First-principles data

Compound	Symmetry	System	observed	Theory	Remark	Result
triclinic Sr3LaFe2Ta2O12	No. 1	-	-	HSE06	-	calculated electronic band gap 0.09 eV
spinel cobalt gallate	-	temperature: 300, mass of: Ga, mass: 52.0	-	Boltzmann equation in the hybrid HSE06, with Ga's mass set to 52	without scattering by spins	κph,b (300 K, HSE06 BTE, modified mass for one atomic species) 24.59 W/m·K; c-axis lattice thermal conductivity κl at T = 300 K from Boltzmann transport with the HSE06 hybrid functional and a modified mass for one element 24.59 W/m·K
monoclinic BiAl(BO3)2	No. 5	-	-	HSE06	-	HSE06 Fermi surface complexity factor for electrons 0.9; effective mass m* of electrons along the axis of smallest mass from the HSE06 hybrid functional 1.06 m_e; HSE06 conduction-band effective mass in the heavy-mass direction 2.87 m_e; min[E_CB2(k) − E_CB1(k)] for k near the CBM (HSE06) 1.47 eV; assured electron complexity factor (HSE06) 0.9; assured electron DOS mass mde calculated with the HSE06 hybrid functional 1.60 m_e
L12 TaRh3	Pm-3m	-	-	r2SCAN, harmonic	-	lowest zone-centre optical mode frequency calculated with r2SCAN (negative if imaginary) 125 cm^-1; r2SCAN wavenumber of the highest optical mode at Γ excluding the non-analytical term 229 cm^-1; min. cell-doubling phonon freq. (r2SCAN, imaginary as negative) 83 cm^-1; most negative vibrational frequency with the r2SCAN meta-GGA (0 if all frequencies are real) 0 cm^-1; phonon cutoff frequency from r2SCAN 268 cm^-1; r2SCAN phonon frequency averaged over all modes 166 cm^-1
orthorhombic LaOS	No. 64	-	-	r²SCAN	-	density ρ 5.29 g/cm³; formation energy ΔEcp relative to the most competing phases -2 meV atom⁻¹; cohesion energy 6.14 eV atom⁻¹
orthorhombic GdY3V4O16	No. 21	-	-	r2SCAN+U	-	density ρ 4.55 g/cm³; formation energy ΔEcp relative to the most competing phases 1 meV atom⁻¹
orthorhombic YF3	Pnma	-	electronic permittivity = 2.289 (along a, 295 K, polarized infrared reflectance)	r²SCAN	-	ion-clamped dielectric constant (r²SCAN) 2.52
CsPt2S3	R-3m	-	-	an optimally tuned hybrid (PBE-based, with a spin-orbit correction)	-	calculated Eg^dir − Eg (optimally tuned hybrid) 0.00 eV